DFT results

Q: What does evGW@r2SCAN give for CuHg2AlTe4 (Pmn2_1, #31) (-2% uniaxial deformation along [100])?
A: The computed Eg^dir is 0.590 eV and the median energy of optical excitations is 3.769 eV.

Task: estimate the HSE06 result for ScIn3S6 (R-3, #148).
Answer: computed Eg^dir 2.244 eV

Q: What does HSE06 give for α-cristobalite SiO2 (P4_12_12, #92)?
A: The computed Eg^dir is 7.373 eV.
In experiments on SiO2 (P42/mnm), the optical gap is 8.75 eV (single crystal, 290 K, optical absorption threshold).

Task: estimate the HSE06+D3(BJ) result for RnF3 (P2_1/c, #14) (using the XeF3 cell parameters).
Answer: computed Eg^dir 4.263 eV

Q: What does LDA give for CuPN2 (I-42d) (+1.6% biaxial strain in the (100) plane)?
A: The computed Eg^dir is 2.176 eV.

Task: estimate the HSE06 result for RbPbRhF6 (F-43m) (at 6 GPa).
Answer: computed Eg^dir 4.358 eV

Task: estimate the TASK result for In3Al3Se2Te4 (Cm) (+1% biaxial strain in the (001) plane).
Answer: computed Eg^dir 2.326 eV

Q: What does HSE06 give for 15R-SiC (R3m) (-0.8% uniaxial strain along [1-100])?
A: The computed Eg^dir is 4.301 eV.
Experimentally, unstrained SiC (cubic, F-43m) has a smallest direct gap of 6.0 eV (300 K).